Computed values

* orthorhombic Nd4O4Se3 [Amm2]: DFT-r2SCAN bulk over shear modulus 2.54, longitudinal sound speed 4.51 km/s, transverse sound speed 2.29 km/s, mean sound speed 2.57 km/s, Debye temperature 281 K, minimum lattice thermal conductivity 0.68 W/(m K)
* tetragonal FeRh5Ir2 [I4/mmm]: DFT-r2SCAN (remark: metallic, and in good metals electrons carry most of the heat) bulk over shear modulus 1.75, longitudinal sound speed 5.84 km/s, transverse sound speed 3.33 km/s, mean sound speed 3.70 km/s, Debye temperature 460 K, minimum lattice thermal conductivity 1.2 W/(m K)
* monoclinic SrMgAl [C2/m]: DFT-r2SCAN (remark: metallic, and in good metals electrons carry most of the heat) bulk over shear modulus 1.76, longitudinal sound speed 4.61 km/s, transverse sound speed 2.62 km/s, mean sound speed 2.91 km/s, Debye temperature 282 K, minimum lattice thermal conductivity 0.58 W/(m K)
* tetragonal VNi5Al4 [P4/mmm]: DFT-r2SCAN (remark: metallic, and in good metals electrons carry most of the heat) bulk over shear modulus 2.50, longitudinal sound speed 6.58 km/s, transverse sound speed 3.36 km/s, mean sound speed 3.77 km/s, Debye temperature 492 K, minimum lattice thermal conductivity 1.4 W/(m K)
* tetragonal MoPd5Au2 [I4/mmm]: DFT-r2SCAN (remark: metallic, and in good metals electrons carry most of the heat) bulk over shear modulus 2.96, longitudinal sound speed 4.45 km/s, transverse sound speed 2.15 km/s, mean sound speed 2.41 km/s, Debye temperature 288 K, minimum lattice thermal conductivity 0.78 W/(m K)
* tetragonal Fe3Ni4Al [I4/mmm]: DFT-r2SCAN (remark: metallic, and in good metals electrons carry most of the heat) bulk over shear modulus 2.19, longitudinal sound speed 6.17 km/s, transverse sound speed 3.29 km/s, mean sound speed 3.67 km/s, Debye temperature 486 K, minimum lattice thermal conductivity 1.4 W/(m K)
* hexagonal UCo3B2 [P6/mmm]: DFT-r2SCAN (remark: metallic, and in good metals electrons carry most of the heat) bulk over shear modulus 1.78, longitudinal sound speed 6.09 km/s, transverse sound speed 3.46 km/s, mean sound speed 3.84 km/s, Debye temperature 520 K, minimum lattice thermal conductivity 1.5 W/(m K); vs experiment: Debye temperature = 345 K (calorimetric, T^3 term of low-temperature specific heat)
* ZrPdPt [Cmcm]: DFT-r2SCAN (remark: metallic, and in good metals electrons carry most of the heat) bulk over shear modulus 3.77, longitudinal sound speed 4.47 km/s, transverse sound speed 1.98 km/s, mean sound speed 2.24 km/s, Debye temperature 257 K, minimum lattice thermal conductivity 0.70 W/(m K)
* Ba8Pd3P [R-3m]: r2SCAN+rVV10 (remark: metallic, and in good metals electrons carry most of the heat) bulk over shear modulus 2.50, longitudinal sound speed 2.25 km/s, transverse sound speed 1.15 km/s, mean sound speed 1.29 km/s, Debye temperature 107 K, minimum lattice thermal conductivity 0.20 W/(m K)
* monoclinic Mg5CoO6 [C2/m]: r2SCAN+U bulk over shear modulus 1.38, longitudinal sound speed 9.07 km/s, transverse sound speed 5.50 km/s, mean sound speed 6.08 km/s, Debye temperature 859 K, minimum lattice thermal conductivity 2.5 W/(m K)
* orthorhombic Sr3Au8 [Immm]: DFT-r2SCAN (remark: metallic, and in good metals electrons carry most of the heat) bulk over shear modulus 4.21, longitudinal sound speed 2.72 km/s, transverse sound speed 1.16 km/s, mean sound speed 1.31 km/s, Debye temperature 134 K, minimum lattice thermal conductivity 0.33 W/(m K)
* trigonal Sr5Nb4O15 [P-3m1]: DFT-r2SCAN bulk over shear modulus 2.31, longitudinal sound speed 6.19 km/s, transverse sound speed 3.24 km/s, mean sound speed 3.63 km/s, Debye temperature 455 K, minimum lattice thermal conductivity 1.3 W/(m K)
* Ti4Nb4Al [Fmmm]: DFT-r2SCAN (remark: metallic, and in good metals electrons carry most of the heat) bulk over shear modulus 4.39, longitudinal sound speed 5.16 km/s, transverse sound speed 2.16 km/s, mean sound speed 2.44 km/s, Debye temperature 279 K, minimum lattice thermal conductivity 0.78 W/(m K)
* monoclinic V3SbO9 [Cc]: DFT-r2SCAN bulk over shear modulus 0.91, longitudinal sound speed 2.88 km/s, transverse sound speed 1.92 km/s, mean sound speed 2.10 km/s, Debye temperature 244 K, minimum lattice thermal conductivity 0.57 W/(m K)
* orthorhombic Zn3CoO4 [Pmn21]: r2SCAN+U bulk over shear modulus 3.74, longitudinal sound speed 6.02 km/s, transverse sound speed 2.67 km/s, mean sound speed 3.02 km/s, Debye temperature 394 K, minimum lattice thermal conductivity 1.2 W/(m K)
* monoclinic Ca2CoTeO6 [P21/c]: r2SCAN+U bulk over shear modulus 2.18, longitudinal sound speed 6.81 km/s, transverse sound speed 3.63 km/s, mean sound speed 4.06 km/s, Debye temperature 531 K, minimum lattice thermal conductivity 1.5 W/(m K)
* tetragonal Zr5FeRu4 [P4/mmm]: DFT-r2SCAN (remark: metallic, and in good metals electrons carry most of the heat) bulk over shear modulus 2.17, longitudinal sound speed 5.70 km/s, transverse sound speed 3.04 km/s, mean sound speed 3.40 km/s, Debye temperature 393 K, minimum lattice thermal conductivity 0.99 W/(m K)
* orthorhombic BaCaPtSi3 [Fmmm]: DFT-r2SCAN (remark: metallic, and in good metals electrons carry most of the heat) bulk over shear modulus 1.86, longitudinal sound speed 4.80 km/s, transverse sound speed 2.69 km/s, mean sound speed 2.99 km/s, Debye temperature 311 K, minimum lattice thermal conductivity 0.69 W/(m K)
* hexagonal Ba3Ni(CN)3 [P63/m]: DFT-r2SCAN (remark: metallic, and in good metals electrons carry most of the heat) bulk over shear modulus 2.37, longitudinal sound speed 4.28 km/s, transverse sound speed 2.22 km/s, mean sound speed 2.49 km/s, Debye temperature 268 K, minimum lattice thermal conductivity 0.63 W/(m K)
* BaB2C2 [I4/mcm]: DFT-r2SCAN bulk over shear modulus 1.47, longitudinal sound speed 7.27 km/s, transverse sound speed 4.34 km/s, mean sound speed 4.80 km/s, Debye temperature 603 K, minimum lattice thermal conductivity 1.6 W/(m K)
* orthorhombic La2CoPtGe4 [Amm2]: DFT-r2SCAN (remark: metallic, and in good metals electrons carry most of the heat) bulk over shear modulus 1.95, longitudinal sound speed 4.37 km/s, transverse sound speed 2.41 km/s, mean sound speed 2.69 km/s, Debye temperature 294 K, minimum lattice thermal conductivity 0.69 W/(m K)
* triclinic V2O5 [P-1]: DFT-r2SCAN bulk over shear modulus 2.41, longitudinal sound speed 5.18 km/s, transverse sound speed 2.68 km/s, mean sound speed 3.00 km/s, Debye temperature 373 K, minimum lattice thermal conductivity 1.0 W/(m K)
* triclinic K4CoMo4O15 [P-1]: r2SCAN+U bulk over shear modulus 2.11, longitudinal sound speed 4.32 km/s, transverse sound speed 2.33 km/s, mean sound speed 2.60 km/s, Debye temperature 309 K, minimum lattice thermal conductivity 0.80 W/(m K)
* rhombohedral Sr9Ni7O21 [R-3c]: r2SCAN+U bulk over shear modulus 1.91, longitudinal sound speed 6.01 km/s, transverse sound speed 3.34 km/s, mean sound speed 3.72 km/s, Debye temperature 477 K, minimum lattice thermal conductivity 1.3 W/(m K)
* monoclinic ZnCrSnF6 [Cc]: r2SCAN+U bulk over shear modulus 2.33, longitudinal sound speed 3.08 km/s, transverse sound speed 1.61 km/s, mean sound speed 1.80 km/s, Debye temperature 215 K, minimum lattice thermal conductivity 0.57 W/(m K)
* monoclinic Gd2Fe12P7 [Pm]: DFT-r2SCAN (remark: metallic, and in good metals electrons carry most of the heat) bulk over shear modulus 1.63, longitudinal sound speed 5.52 km/s, transverse sound speed 3.20 km/s, mean sound speed 3.56 km/s, Debye temperature 451 K, minimum lattice thermal conductivity 1.2 W/(m K)
* orthorhombic Zn3Al13 [Amm2]: DFT-r2SCAN (remark: metallic, and in good metals electrons carry most of the heat) bulk over shear modulus 2.25, longitudinal sound speed 6.33 km/s, transverse sound speed 3.34 km/s, mean sound speed 3.74 km/s, Debye temperature 444 K, minimum lattice thermal conductivity 1.2 W/(m K)
* tetragonal In2BiAs [P-4m2]: r2SCAN+rVV10 (remark: metallic, and in good metals electrons carry most of the heat) bulk over shear modulus 2.29, longitudinal sound speed 3.38 km/s, transverse sound speed 1.78 km/s, mean sound speed 1.99 km/s, Debye temperature 185 K, minimum lattice thermal conductivity 0.38 W/(m K)
* SrNiPdZn [R3m]: DFT-r2SCAN (remark: metallic, and in good metals electrons carry most of the heat) bulk over shear modulus 2.14, longitudinal sound speed 3.93 km/s, transverse sound speed 2.11 km/s, mean sound speed 2.35 km/s, Debye temperature 255 K, minimum lattice thermal conductivity 0.60 W/(m K)
* tetragonal KNaSmTaO5 [P4/nmm]: DFT-r2SCAN bulk over shear modulus 2.03, longitudinal sound speed 4.92 km/s, transverse sound speed 2.69 km/s, mean sound speed 2.99 km/s, Debye temperature 363 K, minimum lattice thermal conductivity 0.95 W/(m K)
* monoclinic C4H2N5O6Rb [Pc]: r2SCAN+rVV10 bulk over shear modulus 2.25, longitudinal sound speed 3.91 km/s, transverse sound speed 2.07 km/s, mean sound speed 2.31 km/s, Debye temperature 303 K, minimum lattice thermal conductivity 0.87 W/(m K)
* LuInO3 [Pnma]: DFT-r2SCAN bulk over shear modulus 2.65, longitudinal sound speed 5.30 km/s, transverse sound speed 2.66 km/s, mean sound speed 2.98 km/s, Debye temperature 381 K, minimum lattice thermal conductivity 1.1 W/(m K)